DFT results

Within SevenNet-l3i5 (machine-learned potential), RbMg4SbBi2 [P4/mmm] (remark: without LO-TO splitting) is found to have a highest optical phonon frequency at Γ of 209 1/cm.
Y4In3GaSe2 [Pm] (ε_[010] = +0.8%, uniaxial) was studied in PET-OMat-S (machine-learned potential) (remark: without LO-TO splitting), where its highest optical phonon frequency at Γ equals 218 1/cm.
Measurements on BaO (Fm-3m) at ambient pressure find a highest zone-centre phonon of 146 cm⁻¹ (infrared TO mode). NaCl-type barium oxide (P = 2 GPa) was studied in r²SCAN (remark: without LO-TO splitting), where its highest optical phonon frequency at Γ equals 118 1/cm.
ZrMnPt [P4/nmm] was studied in r²SCAN (remark: not the ground state; without LO-TO splitting), where its highest optical phonon frequency at Γ equals 240 1/cm.
Within HISS, RuNi3Al4 [P4/mmm] (remark: without LO-TO splitting) is found to have a highest optical phonon frequency at Γ of 440 1/cm.
O1-nickel dioxide [P-3m1] was studied in PET-MAD-S 1.6+D3(BJ) (machine-learned potential) (remark: without LO-TO splitting), where its highest optical phonon frequency at Γ equals 652 1/cm.
Within MACE-MPA-0 (machine-learned potential), Sc2SbSe [P4/mmm] (remark: without LO-TO splitting) is found to have a highest optical phonon frequency at Γ of 235 1/cm.
hexagonal close-packed strontium was studied in r²SCAN (remark: without LO-TO splitting), where its highest optical phonon frequency at Γ equals 94 1/cm.
Mg2SeTe [R-3m] (+1% strain along the [1-100] axis, no transverse cell relaxation) was studied in SOGGA11 (remark: without LO-TO splitting), where its highest optical phonon frequency at Γ equals 312 1/cm.
Within PBEsol, Zn2SnSiAs4 [I-42m] (remark: without LO-TO splitting) is found to have a highest optical phonon frequency at Γ of 401 1/cm.
Within PET-OMAD-S (machine-learned potential), HfSnO4 [P21/c] (remark: without LO-TO splitting) is found to have a highest optical phonon frequency at Γ of 752 1/cm.
CdHg2MgS4 [Cm] was studied in MACE-MPA-0 (machine-learned potential) (remark: without LO-TO splitting), where its highest optical phonon frequency at Γ equals 306 1/cm.
Within GAM, NaIrSe2 [P-3m1] (remark: without LO-TO splitting) is found to have a highest optical phonon frequency at Γ of 186 1/cm.
Within r²SCAN, Cs4SSe [P4/mmm] (remark: without LO-TO splitting) is found to have a highest optical phonon frequency at Γ of 152 1/cm.
Within PET-OMat-S (machine-learned potential), Co3Ag2Ni3 [P3m1] (remark: without LO-TO splitting) is found to have a highest optical phonon frequency at Γ of 281 1/cm.
Ga2C [P63/mmc] was studied in PBEsol (remark: without LO-TO splitting), where its highest optical phonon frequency at Γ equals 515 1/cm.
In4P3As [P3m1] was studied in SevenNet-l3i5+D3(BJ) (machine-learned potential) (remark: without LO-TO splitting), where its highest optical phonon frequency at Γ equals 339 1/cm.
In3AlP3As [Pmm2] was studied in PET-OMat-S (machine-learned potential) (remark: without LO-TO splitting), where its highest optical phonon frequency at Γ equals 379 1/cm.
Fe2Zn2Ge [P-3m1] was studied in HSEsol (remark: without LO-TO splitting), where its highest optical phonon frequency at Γ equals 281 1/cm.
WPd2 [Immm] (under biaxial strain of +2% in the (001) plane) was studied in HSEsol (remark: without LO-TO splitting), where its highest optical phonon frequency at Γ equals 236 1/cm.
Within HSE06, LaPtIn3 [I4mm] (under biaxial strain of +1% in the (001) plane) (remark: without LO-TO splitting) is found to have a highest optical phonon frequency at Γ of 192 1/cm.
Within r²SCAN, scandium digermanide [Cmcm] (ε_[001] = +1.2%, uniaxial) (remark: without LO-TO splitting) is found to have a highest optical phonon frequency at Γ of 267 1/cm.
Within BEEF-vdW, thallium bismuth selenide [R3m] (remark: without LO-TO splitting) is found to have a highest optical phonon frequency at Γ of 143 1/cm.
Within rVV10, Sn2BiNbO6 [R3] (remark: without LO-TO splitting) is found to have a highest optical phonon frequency at Γ of 665 1/cm.
Within HSE06, Ba4AgZn [P4/mmm] (remark: without LO-TO splitting) is found to have a highest optical phonon frequency at Γ of 98 1/cm.
Within r²SCAN, ZrTi2Pt3Si3 [P3m1] (under biaxial strain of +2% in the (0001) plane) (remark: without LO-TO splitting) is found to have a highest optical phonon frequency at Γ of 337 1/cm.
VPt [Cmmm] was studied in HISS (remark: without LO-TO splitting), where its highest optical phonon frequency at Γ equals 345 1/cm.
Within PBEsol, MgLi2SiSe4 [Pmn21] (remark: without LO-TO splitting) is found to have a highest optical phonon frequency at Γ of 438 1/cm.
InGa5TlSb7 [R3m] was studied in PBEsol (remark: without LO-TO splitting), where its highest optical phonon frequency at Γ equals 211 1/cm.
Within PBEsol, Zr2Si3C4Ge [I-4m2] (remark: without LO-TO splitting) is found to have a highest optical phonon frequency at Γ of 715 1/cm.
CaAuBi [P63mc] was studied in PBEsol (remark: without LO-TO splitting), where its highest optical phonon frequency at Γ equals 197 1/cm.
Within r²SCAN, Sr2Sc2Si2PN5 [P1] (remark: without LO-TO splitting) is found to have a highest optical phonon frequency at Γ of 911 1/cm.